Calculated properties

[HSE06] trigonal Bi2Ag5Cs in P3m1, trigonal: calculated band gap = 0.00 eV
[QSGW] tetragonal MgBaK2P2 in P-4m2, tetragonal: calculated band gap = 1.50 eV
[HISS+SOC] monoclinic GaIn3SeS3 in Pm, monoclinic, ε_biax = -2% in the (001) plane: calculated band gap = 2.94 eV
[DD-r²SCANH] tetragonal HgMgS2 in P-4m2, tetragonal: calculated band gap = 2.41 eV
[N12-SX] Na3HF2 in Immm, -0.8% uniaxial strain along [001]: calculated band gap = 6.06 eV
[HSE06] monoclinic SnCaBa2Te4 in P2/m, monoclinic: calculated band gap = 1.94 eV
[TPSSh] alpha-germanium(II) telluride, under uniaxial strain of +2% in the [11-20] direction: calculated band gap = 0.72 eV; vs experimental value: unstrained GeTe (distorted rock salt, R3m): band gap = 0.6 eV
[HSE06] rhombohedral Mg2SeTe in R-3m, rhombohedral, at p = 2 GPa: calculated band gap = 1.16 eV
[HSE06] tetragonal Cs2GeCl5Br in I4mm, tetragonal: calculated band gap = 3.07 eV
[HSE06] orthorhombic Mg6Ni3RhCo2 in Immm, orthorhombic, +2% biaxial strain in (001), no Poisson relaxation: calculated band gap = 0.00 eV
[HSE06] cubic ZnNb6Ta in Pm-3, cubic: calculated band gap = 0.00 eV
[HSE06] tetragonal AgLaBa2F8 in I4/mmm, tetragonal: calculated band gap = 5.55 eV